Calculated properties

tetragonal In2AlP3 (space group I-4m2)
functional: MS2
direction-averaged hole mass mh (harmonic mean): 0.255 m_0

BaSb2O6 (space group P-31m)
functional: PBE+D3(BJ)
remark: doubtful
direction-averaged hole mass mh (harmonic mean): 2.381 m_0

trigonal BeZnS2 (space group P3m1)
functional: DFT (PBE)
direction-averaged hole mass mh (harmonic mean): 0.563 m_0

B1 SrS, +3% shear strain between [001] and [110]
functional: DFT (PBE)
direction-averaged hole mass mh (harmonic mean): 0.575 m_0
E(ε) − E(0): 2.117 meV per atom
tangential stress: 0.805 GPa

tetragonal Al2PSb (space group P-4m2), +0.75% uniaxial strain along [001]
functional: DFT (PBEsol)
direction-averaged hole mass mh (harmonic mean): 0.233 m_0
VRH shear modulus G: 35.99 GPa
isotropic Young's modulus in the Voigt–Reuss–Hill (VRH) scheme: 91.51 GPa
C11: 123.5 GPa
C12: 27.51 GPa

zircon-type LuVO4 (space group I4_1/amd)
functional: r2SCAN meta-GGA
remark: doubtful
direction-averaged hole mass mh (harmonic mean): 6.865 m_0

chalcopyrite AgGaTe2
functional: LAK
direction-averaged hole mass mh (harmonic mean): 0.191 m_0

tetragonal AlBN2 (space group P-4m2), +1.5% shear strain between [001] and [100]
functional: DFT (PBE)
remark: doubtful
direction-averaged hole mass mh (harmonic mean): 0.903 m_0

alpha-BeSO4, +1.2% biaxial strain in the (001) plane
functional: GLLB-SC
remark: doubtful
direction-averaged hole mass mh (harmonic mean): 6.000 m_0

ZnCS3 (space group R-3c)
functional: DFT (PBEsol)
direction-averaged hole mass mh (harmonic mean): 0.740 m_0
VRH shear modulus G: 27.21 GPa
isotropic Young's modulus in the Voigt–Reuss–Hill (VRH) scheme: 71.77 GPa
C11: 134.1 GPa
C12: 56.75 GPa

layered rock-salt NaInO2, on the lattice of CuInO2
functional: DFT (PBEsol)
remark: doubtful
direction-averaged hole mass mh (harmonic mean): 1.729 m_0

MgZnO2 (space group P-6m2), -3% biaxial strain in the (0001) plane, other dimensions held
functional: r²SCAN+D3(BJ)
direction-averaged hole mass mh (harmonic mean): 1.000 m_0

tetragonal Sc2GaN3 (space group I4/mmm)
functional: DFT-LDA
remark: doubtful: the gap is so narrow that the bands may be inverted
direction-averaged hole mass mh (harmonic mean): 0.344 m_0

orthorhombic InI (space group Cmcm)
functional: MS2
direction-averaged hole mass mh (harmonic mean): 0.180 m_0

wurtzite BN, -1.6% biaxial strain in the (11-20) plane
functional: mBJ
direction-averaged hole mass mh (harmonic mean): 0.711 m_0

O3-NaScO2
functional: PW91
direction-averaged hole mass mh (harmonic mean): 0.999 m_0

antifluorite Li2Te (space group Fm-3m), +2.4% uniaxial strain along [111], other dimensions held
functional: vdW-DF
direction-averaged hole mass mh (harmonic mean): 0.543 m_0
E(ε) − E(0): 2.370 meV per atom
σ (uniaxial, tension positive): 1.045 GPa

wurtzite AlN (space group P63mc), +2% biaxial strain in the (0001) plane
functional: r²SCAN+rVV10
direction-averaged hole mass mh (harmonic mean): 0.662 m_0
E(ε) − E(0): 12.01 meV per atom
average of the two in-plane principal stresses (tension taken as positive): 9.106 GPa

B2PN (space group Cm)
functional: GFN1-xTB (tight binding)
direction-averaged hole mass mh (harmonic mean): 0.714 m_0
VRH shear modulus G: 179.4 GPa
isotropic Young's modulus in the Voigt–Reuss–Hill (VRH) scheme: 427.6 GPa
maximum zone-centre vibrational frequency of the computational cell: 942.6 cm⁻¹
ΔE_mix vs. P63mc BN and P63mc BP: 473.1 meV per atom
isotropic Poisson ratio (VRH): 0.192

cubic KTaO3, -1.2% biaxial strain in the (001) plane
functional: SCAN
remark: doubtful
direction-averaged hole mass mh (harmonic mean): 1.456 m_0

tetragonal AlB2N3 (space group I-4m2), +1% biaxial strain in the (100) plane
functional: PBEsol+D3(BJ)
remark: doubtful
direction-averaged hole mass mh (harmonic mean): 0.789 m_0

Cs2AgSbCl6 double perovskite (space group Fm-3m), +3.6% biaxial strain in the (111) plane
functional: GLLB-SC
direction-averaged hole mass mh (harmonic mean): 0.500 m_0

alpha-rhombohedral B, -2.4% biaxial strain in the (10-10) plane, other dimensions held
functional: r2SCAN meta-GGA
direction-averaged hole mass mh (harmonic mean): 0.253 m_0
experiment: unstrained B (β-rhombohedral, R-3m): hole mass = 1.8 m_e

zinc-blende CdTe (space group F-43m)
functional: DFT (PBE)
direction-averaged hole mass mh (harmonic mean): 0.139 m_0
experiment: hole mass = 0.72 mₑ (of the heavy hole)

fluorite CaF2, -2% biaxial strain in the (001) plane
functional: DFT (PBE)
direction-averaged hole mass mh (harmonic mean): 1.944 m_0
E(ε) − E(0): 6.140 meV per atom
average of the two in-plane principal stresses (tension taken as positive): -3.702 GPa

tetragonal Al2BP3 (space group I-4m2), +1% uniaxial strain along [100], other dimensions held
functional: DFT-LDA
direction-averaged hole mass mh (harmonic mean): 0.333 m_0

cubic BAs (space group F-43m), -1.5% biaxial strain in the (001) plane
functional: GFN1-xTB (tight binding)
direction-averaged hole mass mh (harmonic mean): 0.201 m_0
E(ε) − E(0): 6.135 meV per atom
average of the two in-plane principal stresses (tension taken as positive): -5.130 GPa

zinc-blende BP (space group F-43m)
functional: DFT (PBEsol)
direction-averaged hole mass mh (harmonic mean): 0.279 m_0

rutile SnO2, +3% biaxial strain in the (001) plane
functional: AM05
direction-averaged hole mass mh (harmonic mean): 1.478 m_0
E(ε) − E(0): 17.94 meV per atom
average of the two in-plane principal stresses (tension taken as positive): 7.518 GPa

NaCl-type BaTe
functional: DFT (PBEsol)
direction-averaged hole mass mh (harmonic mean): 0.364 m_0
VRH shear modulus G: 17.87 GPa
isotropic Young's modulus in the Voigt–Reuss–Hill (VRH) scheme: 45.25 GPa
C11: 78.72 GPa
C12: 8.99 GPa

wurtzite CdS (space group P63mc), at 2 GPa
functional: TASK
direction-averaged hole mass mh (harmonic mean): 0.475 m_0
experiment: CdS (wurtzite, P63mc) at ambient pressure: hole mass = 0.8 m_e

rhombohedral GeC (space group R-3m), +2.4% uniaxial strain along [0001]
functional: DFT (PBEsol)
remark: doubtful: the gap is so narrow that the bands may be inverted
direction-averaged hole mass mh (harmonic mean): 0.303 m_0